## rhombohedral TaBiBa2O6, Al atom occupying a Bi lattice site, substituted fraction x = 1/4
HSE06 hybrid DFT results
calculated max. energy gap near EF: 3.859 eV
calculated energy of the lowest unoccupied state relative to the highest occupied state: 3.859 eV
measured: TaBiBa2O6 (R-3): band gap 3.2 eV (film, 40 nm, optical absorption)

## CaZnHf2N4 [Cmcm], In substituting for Zn, 1 in 4
GGA-PBEsol results
calculated max. energy gap near EF: 0.652 eV
calculated energy of the lowest unoccupied state relative to the highest occupied state: 0.000 eV

## wurtzite-derived BeN2Si, Cl_N (site 1 of 2), with 6.25% chlorine
DD-r²SCANH results
remark: doubtful
calculated max. energy gap near EF: 3.606 eV

## cadmium oxide (CdO) [Pmmn]
GW (G0W0 from r²SCAN) results
remark: doubtful: the k-mesh, or the interpolation on it, may be too coarse
calculated max. energy gap near EF: 0.410 eV
calculated energy of the lowest unoccupied state relative to the highest occupied state: 0.410 eV
measured: CdO (phase not stated): band gap 0.84 eV (low-temperature data where available)

## MgCdS2 [P-4m2], Cu substituting for Mg, 1 in 8
r2SCAN meta-GGA results
calculated max. energy gap near EF: 1.786 eV
calculated energy of the lowest unoccupied state relative to the highest occupied state: 0.318 eV

## theta-Al2O3 [C2/m]
CAM-B3LYP results
calculated max. energy gap near EF: 10.24 eV
calculated energy of the lowest unoccupied state relative to the highest occupied state: 10.24 eV
measured: band gap 7.4 eV (θ)

## aluminum selenide (Al2Se5) [C2/m], Al_i⁰, simulation box of 35 atoms
r²SCAN+D4 results
calculated max. energy gap near EF: 1.376 eV
calculated energy of the lowest unoccupied state relative to the highest occupied state: 0.000 eV

## ordered Cd0.5Hg0.5S0.25Te0.75 [P3m1], V_Hg⁰ (next to 3 S and 1 Te), simulation box of 32 atoms
vdW-DF3-opt1 results
calculated max. energy gap near EF: 0.350 eV
calculated energy of the lowest unoccupied state relative to the highest occupied state: 0.000 eV

## Mg3Cd2Zn3O8 [P3m1], neutral Zn vacancy (site 2 of 3), 48-atom cell
DD-r²SCANH results
calculated max. energy gap near EF: 0.899 eV
calculated energy of the lowest unoccupied state relative to the highest occupied state: 0.283 eV
maximum local spin moment: 0.575 μB

## Ba3Sc2WO9 [P-3m1], neutral Sc vacancy, 30-atom cell
DFT-LDA results
calculated max. energy gap near EF: 1.826 eV
calculated energy of the lowest unoccupied state relative to the highest occupied state: 0.000 eV

## R-phase BiFeO3, Sc_Fe, 1/8 substitution
HISS results
calculated max. energy gap near EF: 4.200 eV
calculated energy of the lowest unoccupied state relative to the highest occupied state: 4.200 eV
total spin moment per cell: 5 μB
maximum local spin moment: 4.156 μB

## potassium zinc telluride (K2ZnTe2) [C2/c], Te_Zn⁰, simulation box of 30 atoms
DD-r²SCANH results
calculated max. energy gap near EF: 2.291 eV
calculated energy of the lowest unoccupied state relative to the highest occupied state: 2.291 eV
measured: undoped K2ZnTe2 (Ibam): band gap 3.0 eV (powder, optical)

## Cd5ZnS4Te2 [P3m1], Se substituting for Te (site 2 of 2), 1 in 8
M05 results
calculated max. energy gap near EF: 1.712 eV
calculated energy of the lowest unoccupied state relative to the highest occupied state: 1.712 eV

## indium gallium phosphide (InGa6P7) [P1], Ge_Ga (site 2 of 3), 1/12 substitution
HSE06 hybrid DFT results
calculated max. energy gap near EF: 1.792 eV
calculated energy of the lowest unoccupied state relative to the highest occupied state: 0.000 eV

## AsS2Te [P1], Ge_As (site 1 of 2), 1/8 substitution
HLE16 results
calculated max. energy gap near EF: 0.563 eV
calculated energy of the lowest unoccupied state relative to the highest occupied state: 0.000 eV

## beta-N4Si3 [P63/m], Se_Si, 1/12 substitution
HSE06 hybrid DFT results
calculated max. energy gap near EF: 2.395 eV
calculated energy of the lowest unoccupied state relative to the highest occupied state: 2.395 eV
measured: undoped N4Si3 (amorphous): band gap 5.0 eV (stoichiometric)